DFT results

compound	symmetry	case	method	result	experimental value
rhombohedral Rb₂Sn₂O₃	R3̄m, rhombohedral	-	MACE-MPA-0+D3(BJ) (machine-learned potential)	atomic volume 24 Å^3/atom	volume 23.07 Å³/atom (diffraction)
monoclinic In₃Al₃Sb₃PAs₂	Cm, monoclinic	-	DFT (PBEsol)	mass density 4.827 g/cm3; average nearest-neighbor distance 2.565 Å; unit cell dimension a 15.99 Å; b-axis length 4.259 Å; cell parameter along the c axis 10.21 Å; β (conventional cell) 106.0 °	-
rhombohedral Hg₄ZnSe₅	R3m, rhombohedral	(112̄0) surface, slab thickness = 8.5 Å	RPBE	E_vac − E_VBM 5.2 eV	-
norsethite BaMgC₂O₆	R3̄m, rhombohedral	(112̄0) surface, slab thickness = 10.1 Å	DFT (PBEsol)	E_vac − E_VBM 6.6 eV	-
CsCl	-	(001) film, about 14 Å thick, with Ag for the outermost Cs	optB88-vdW	E_vac − E_VBM 7.3 eV	-
Al₅Ga₃Te₄Se₄	-	neutral V_Se center (site 2 of 3) in a sheet, cell size N_atoms = 32	HSE06@PBE	calculated widest band gap in the vicinity of the Fermi level 1.407 eV; calculated HOMO-LUMO energy gap ΔEHL 1.407 eV	-
cubic Ba₂SnTiO₆	Fm3̄m, cubic	-	SevenNet-0+D3(BJ) (machine-learned potential)	atomic volume 14 Å^3/atom	-
BeHgZnTe3	Cm	(010) surface, 4.3 Å film	PBE+D3(BJ)	electron affinity (EA) 3.2 eV	-